DFT results

* Cu2HgSnS2Se2 (P1): DFT (r2SCAN) E_f -0.35 eV/atom
* SrCaMgPAs (Cmc21): PET-OMAD-S+D3(BJ) (machine-learned potential) frequency of the lowest Γ-point optical mode (negative values denote imaginary frequencies) 81.76 cm^-1
* triclinic Na4Li4HfTiO8 (P-1, No. 2): DFT (r2SCAN) (remark: doubtful) CBM effective mass 2.28 m₀
* orthorhombic Ni2RhAl5 (Imm2, No. 44): hybrid DFT (HSE06) computed energy gap 0.00 eV
* orthorhombic gallium oxide (Pnma, No. 62), +2.25% uniaxial deformation along [100]: HSE06+D3(BJ) computed direct gap Eg,dir 3.444 eV; vs lab value: unstrained Ga2O3 (β, C2/m): smallest direct gap = 4.9 eV (ARPES)
* orthorhombic Ti5Ni6Al (Immm, No. 71), using the Ti5Ru6Al cell parameters: HSE12 computed energy gap 0.00 eV
* rhombohedral Sc4PtNi2Ga (R-3m, No. 166): vdW-DF-cx E_f -0.74 eV/atom
* rhombohedral Ca3In4O9 (R32, No. 155): hybrid DFT (HSE06) computed direct gap Eg,dir 3.151 eV
* tetragonal Ca2MgPd4Al3 (P-4m2, No. 115): MACE-MPA-0 (machine-learned potential) volume per atom 19.7 Å³/atom
* orthorhombic Rb2TaNbO6 (Imm2, No. 44), +2.25% [010]/[100] shear strain: DFT (r2SCAN) CBM effective mass 0.56 m₀
* triclinic Cs2AlGaC4O12 (P-1, No. 2): DFT (r2SCAN) volume per atom 13.4 Å³/atom
* monoclinic Au2HgGeS3Se (Cm, No. 8): DFT (r2SCAN) (remark: doubtful) CBM effective mass 0.43 m₀
* tetragonal Ba2LuRuO6 (P4/mmm, No. 123), using the Sr2LuRuO6 cell parameters: DFT (r2SCAN) net spin moment 0.27 μ_B/atom
* trigonal Ba3CaIr2O8 (P-3m1, No. 164): hybrid DFT (HSE06) (remark: doubtful) computed energy gap 0.87 eV
* A15 Ti3Ir (Pm-3n, No. 223), +2% uniaxial deformation along [001]: DFT (LDA) volume per atom 14.9 Å³/atom; vs lab value: unstrained Ti3Ir (Pm-3n): volume = 15.71 Å³/atom (diffraction)
* Ba2Ag3Se2Te2 (I4/mmm): hybrid DFT (HSE06) (remark: doubtful: it includes the strain energy of another functional's geometry) E_f -0.87 eV/atom